When tetragonal MgV2O4 (space group I41/a, tetragonal) (element: Li) is calculated with r2SCAN+U, the mean binding energy of Li in the voids is 1.52 eV per atom, the mean voltage on filling with Li is 1.52 V, the swelling on filling with Li is -1.1 %, the energy above rivals once filled with Li is -10 meV per atom and the largest strain on filling it with Li is 1.2 %.
When KCo2ScS4 (space group P-3m1) is calculated with r2SCAN, the net moment per magnetic atom with spins free to turn is 0.00 μB.
We ran PBE on rhombohedral CaIn2As2 (space group R-3m, rhombohedral) and found that its density is 5.04 g/cm³, its energy above competing phases is -29 meV/atom, its cohesive energy is 3.09 eV/atom and its states at Fermi level is 0.008 per eV per atom.
When orthorhombic Ca2IrAlP2 (space group Ibam, orthorhombic) is calculated with HSE06, the theoretical band gap is 0.00 eV.
When Fe2HfN3 (space group R3m) is calculated with r2SCAN, the energy of formation is -0.75 eV per atom.
Experiment gives HgPSe3 (monoclinic, C2/c) a density of 6.15 g/cm³ (calculated from X-ray cell). When trigonal HgPSe3 (space group P-31m, trigonal) is calculated with r2SCAN+rVV10, the density is 6.10 g/cm³ and the cohesive energy is 2.65 eV/atom.
When orthorhombic Zn3PI3 (space group C2221, orthorhombic) is calculated with PBE, the volume is 31.2 Å³ per atom.
When orthorhombic Ho3Pd4Si4 (space group Immm, orthorhombic) is calculated with PBE, the density is 8.75 g/cm³, the energy above competing phases is 25 meV/atom and the states at Fermi level is 0.66 per eV per atom.
When natisite-type Li2VSiO5 is calculated with r2SCAN, the shear modulus is 67 GPa and the Young's modulus is 169 GPa.
When orthorhombic TiBr3 (space group Cmcm, orthorhombic) is calculated with r2SCAN+U+rVV10 (remark: the magnetic order is undecided), the net moment is 0.25 μB per atom.
We ran PBE on cubic Cs2AgScCl6 (space group Fm-3m, cubic) and found that its theoretical least direct gap is 3.37 eV.
We ran r2SCAN on monoclinic RhZn13 (space group C2/m, monoclinic) and found that its volume is 14.2 Å³ per atom.
We ran r2SCAN+rVV10 on orthorhombic NaBiO2 (space group Fdd2, orthorhombic) and found that its theoretical least direct gap is 1.99 eV.
When orthorhombic KNbWO6 (space group Ima2, orthorhombic) is calculated with r2SCAN, the volume is 15.6 Å³ per atom.
We ran r2SCAN on monoclinic Na2RuRh3B4 (space group C2, monoclinic) and found that its net moment is 0.00 μB per atom.
In experiments on CrCl2 (Pnnm), the volume is 22.88 Å³/atom (diffraction). When tetragonal CrCl2 (space group I4/mcm, tetragonal) is calculated with r2SCAN+U+rVV10, the volume is 23.5 Å³ per atom.
When orthorhombic K3BP2 (space group Immm, orthorhombic) is calculated with PBE, the energy of formation is -0.41 eV per atom.
We ran r2SCAN+rVV10 on orthorhombic CsV2HS2 (space group Cmcm, orthorhombic) and found that its theoretical band gap is 0.59 eV.
When cubic Cs2CuCo(CN)6 (space group Fm-3m, cubic) (ISPIN = 1) is calculated with r2SCAN+rVV10, the shear modulus is 4 GPa and the Young's modulus is 12 GPa.
We ran an optimally tuned hybrid (PBE-based) on tetragonal GeSi2O6 (space group I-42d, tetragonal) and found that its tuned share of exact exchange at short range is 36.1 % and its spread of the Wannier function that it's tuned on is 1.34 Å².
When monoclinic Ni3O2(BO3) (space group P2/m, monoclinic) is calculated with r2SCAN, the volume is 9.0 Å³ per atom.
We ran r2SCAN fit to orders, mean field on cubic RbPdCrF6 (space group F-43m, cubic) (transition: Curie) and found that its mean-field Curie temperature by the fit to orders is 225 K.
We ran PBE on rhombohedral K4ZnSb2 (space group R-3m, rhombohedral) and found that its energy of formation is -0.45 eV per atom.
We ran r2SCAN+U+rVV10 on trigonal NaMnPO4·3H2O (space group P3, trigonal) and found that its theoretical band gap is 4.04 eV.